Computed values

## β-Co2As2O7
r²SCAN results
V/N: 11.8 Å³/atom
experiment: Co2As2O7 (P-1): volume = 11.81 Å³/atom (295 K, diffraction)

## ordered NaI0.5Cl0.5 in R-3m
r2SCAN+rVV10 results
V/N: 27.0 Å³/atom

## Ti4O in Pmmm
r²SCAN results
V/N: 14.1 Å³/atom

## Ca23PtHf4O32 in Cmmm
r²SCAN results
V/N: 14.3 Å³/atom

## LaPt3As in P4/nmm
r2SCAN+rVV10 results
V/N: 19.1 Å³/atom

## La2FeAlO6 in R-3
r2SCAN+U results
V/N: 11.6 Å³/atom

## LaPt5Ge2 in Immm
r²SCAN results
V/N: 17.8 Å³/atom

## PbV4O9 in P4/n
r2SCAN+U results
V/N: 13.2 Å³/atom

## Sr3Ga2O6 in I4/mmm
HSE06+D3 results
V/N: 13.2 Å³/atom

## NiP in Cmc21
r²SCAN results
V/N: 12.2 Å³/atom
experiment: NiP (Pbca): volume = 12.72 Å³/atom (diffraction)

## K2MgSe2 in Ibam
r2SCAN+rVV10 results
V/N: 30.4 Å³/atom

## Zn2TeSe in P-4m2
r2SCAN+rVV10 results
V/N: 25.2 Å³/atom

## Nb2Sn in I4/mmm
r²SCAN results
V/N: 19.1 Å³/atom

## RhPd2 in I4/mmm
GGA-PBEsol results
V/N: 14.2 Å³/atom

## Sc5AsSe4 in I4/m
r2SCAN+rVV10 results
V/N: 20.2 Å³/atom

## Sr4TmO(BO3)3 in Cm
r2SCAN+rVV10 results
V/N: 13.7 Å³/atom

## TiNb3Ni12 in Pmm2
r²SCAN results
V/N: 11.9 Å³/atom

## Fe6GaAl5 in C2/m
r²SCAN results
V/N: 12.7 Å³/atom

## Ta2NiGa3 in P63/mmc
r²SCAN results
V/N: 14.4 Å³/atom

## AgZn2AlSe4 in I-42m
r2SCAN+rVV10 results
V/N: 23.4 Å³/atom

## Sr2GaO3Br in P4/nmm
r²SCAN results
V/N: 17.0 Å³/atom

## Ag2HfS3 in Cmce
r²SCAN results
V/N: 20.3 Å³/atom
experiment: volume = 20.21 Å³/atom (diffraction)

## LaC in I4/mmm
r²SCAN results
V/N: 20.5 Å³/atom

## La4Ga2O9 in P21/c
GGA-PBEsol results
V/N: 16.0 Å³/atom
experiment: volume = 16.34 Å³/atom (diffraction)

## MnCo3Al4 in I4/mmm
r²SCAN results
V/N: 11.9 Å³/atom

## CdZr(AsO4)2 in I-4m2
r2SCAN+rVV10 results
V/N: 12.1 Å³/atom

## La2InN in Cmcm
r²SCAN results
V/N: 24.4 Å³/atom

## ZrTaZn6 in P4/mmm
r²SCAN results
V/N: 15.5 Å³/atom

## Ba2Ag7 in R-3m
r²SCAN results
V/N: 23.8 Å³/atom

## Hf4SiN2H in Cmcm
r²SCAN results
V/N: 13.0 Å³/atom

## GaIrO4 in P21/c
r²SCAN results
V/N: 10.3 Å³/atom

## Na3MoO4 in Pmn21
r2SCAN+U results
V/N: 15.5 Å³/atom